Computed values

r2SCAN+U predicts that rhombohedral BaNi$_{3}$V$_{2}$O$_{8}$(OH)$_{2}$ (R$\bar{3}$m) has an elastic constant C$_{11}$ of 162 GPa, an elastic constant C$_{12}$ of 70.1 GPa, an elastic constant C$_{13}$ of 65.8 GPa, an elastic constant C$_{33}$ of 194 GPa, an elastic constant C$_{44}$ of 30.3 GPa and an elastic constant C$_{14}$ of 1.3 GPa.
r2SCAN+U predicts that monoclinic Fe$_{5}$O$_{2}$F$_{8}$ (P2$_{1}$/c) has an E$_{hull}$ of 47 meV/atom and a ρ of 4.37 g cm⁻³.
GW (G₀W₀@r2SCAN) gives Ba3WO6 (C2/m) a calculated direct band gap of 4.78 eV, a spectral weight of the quasiparticle peak at the VBM of 0.75, a quasiparticle weight at the conduction band minimum of 0.81, a calculated fundamental gap including spin–orbit effects of 4.37 eV and a calculated smallest direct gap including spin–orbit coupling (SOC) of 4.76 eV.
r²SCAN predicts that Np-237 Mossbauer data on tetragonal Rb$_{2}$BaNp$_{2}$O$_{7}$ (I4/mmm) has a Np isomer shift relative to NpAl$_{2}$ of -35 mm/s.
r2SCAN+rVV10 predicts that Pb2CuO2Cl2 (I4/mmm) has a m$_{e}$* in the ab plane of 0.89 m0.
r²SCAN predicts that hexagonal NbPd$_{3}$ (P6$_{3}$/mmc) has a mean atomic volume of 15.3 Å3/atom. Measurements on NbPd3 (I4/mmm) find a volume of 14.90 Å³/atom (diffraction).
r²SCAN gives triclinic Gd$_{3}$TaO$_{7}$ (P$\bar{1}$) an elastic constant C$_{45}$ of 7.0 GPa, an elastic constant C$_{46}$ of -1.9 GPa and an elastic constant C$_{56}$ of 5.2 GPa.
r2SCAN+rVV10 gives SbCl3F2 (I-4) a pressure derivative of the band gap of -57.5 meV/GPa, a calculated volume deformation potential of the band gap a$_{V}$ of 0.64 eV, a calculated V(∂E$_{g}$^dir/∂V) of 0.46 eV and a bulk modulus under hydrostatic loading of 11.1 GPa.
r2SCAN+U gives trigonal Rb$_{3}$Mn$_{2}$SnF$_{9}$ (P$\bar{3}$m1) an E$_{hull}$ of 61 meV/atom, a ρ of 4.30 g cm⁻³ and an energy of formation including the spin-orbit interaction of -2.870 eV per atom.
r²SCAN gives Eu6SeO12 (R-3) a mean Eu Bader volume of 15.3 Å³, a mean Se Bader volume of 6.8 Å³ and a mean O Bader volume of 13.9 Å³.
HSE06 predicts that triclinic C$_{3}$H$_{4}$KN$_{9}$O$_{3}$ (P$\bar{1}$) has a calculated direct band gap of 3.64 eV and a calculated fundamental gap including spin–orbit effects of 3.64 eV.
r2SCAN+rVV10 gives C4H14Cl2N2O (C2/c) a zz component of the O electric-field-gradient tensor in its principal axis system of -14.7 ×10²¹ V/m², an asymmetry parameter of the electric field gradient at O of 0.79, a magnitude of C$_{Q}$(O) of 9.08 MHz, a highest O NQR frequency of 2.48 MHz, a zz component of the N electric-field-gradient tensor in its principal axis system of -2.42 ×10²¹ V/m² and an asymmetry parameter of the electric field gradient at N of 0.88.
r²SCAN gives Mn3Co (I4/mmm) an elastic constant C$_{11}$ of 202 GPa, an elastic constant C$_{12}$ of 28.7 GPa, an elastic constant C$_{13}$ of 82.5 GPa, an elastic constant C$_{33}$ of 153 GPa, an elastic constant C$_{44}$ of 122 GPa and an elastic constant C$_{66}$ of 56.1 GPa.
r²SCAN predicts that tetragonal NbPd$_{4}$ (I4/m) has a modulus of rigidity (G) of 71.3 GPa, a Young's modulus (Y) of 192 GPa, a Poisson coefficient of 0.34, a ρ of 11.3 g cm⁻³, a bulk modulus under hydrostatic loading of 204 GPa and an A$_{U}$ of 1.0.
r²SCAN gives monoclinic HfTiAu$_{6}$ (C2/m) a density of states at the Fermi energy of 0.44 per eV per atom.
r²SCAN gives hexagonal LaY$_{2}$Co$_{6}$ (P6/mmm) a La 5d partial density of states at the Fermi level per eV per La atom of 0.20, a La 4f partial density of states at the Fermi level per eV per La atom of 0.031, an Y 4d partial density of states at the Fermi level per eV per Y atom of 0.16 and a Co 3d partial density of states at the Fermi level per eV per Co atom of 0.22.
r2SCAN+rVV10 gives monoclinic Mg$_{3}$TeSe$_{2}$ (Cc) an elastic constant C$_{44}$ of 13.7 GPa, an elastic constant C$_{55}$ of 13.5 GPa, an elastic constant C$_{66}$ of 18.4 GPa, an elastic constant C$_{15}$ of 6.9 GPa, an elastic constant C$_{25}$ of -6.7 GPa and an elastic constant C$_{35}$ of 0.0 GPa.
r2SCAN+U shifted to the HSE06 gap predicts that Zr2MoO6 (P-1) has a calculated offset of the absorption onset above the band gap of 0.03 eV, a lowest photon energy with direct absorption coefficient α$_{dir}$ ≥ 10 μm⁻¹ of 3.52 eV and a limiting efficiency of a 0.5-micrometre-thick solar cell based on the direct absorption spectrum of 22.4 %.
HSE06 gives triclinic AgZn$_{2}$WO$_{6}$ (P1) a calculated VBM–CBM gap of 1.87 eV.
r²SCAN predicts that CaY2Cu9 (R-3m) has a mean atomic volume of 15.7 Å3/atom.
r²SCAN predicts that rhombohedral La$_{2}$YCu$_{2}$Al$_{7}$ (R$\bar{3}$m) has an enthalpy of formation of -0.50 eV per atom.
r²SCAN gives AgGeF6 (P-1) a K/μ of 1.72, a longitudinal wave velocity of 3.34 km s⁻¹, a transverse wave speed c$_{T}$ of 1.91 km s⁻¹, an average elastic wave velocity v$_{m}$ of 2.12 km s⁻¹, a Debye temperature θ$_{D}$ of 269 K and a lower limit of lattice thermal conductivity of 0.72 W/(m·K).
r²SCAN predicts that tetragonal Pd$_{5}$InAl$_{2}$ (I4/mmm) has a density of states at the Fermi energy of 0.36 per eV per atom.
r²SCAN gives hexagonal Sc$_{3}$PdCu$_{2}$In$_{3}$ (P$\bar{6}$2m) a bulk modulus K of 97 GPa.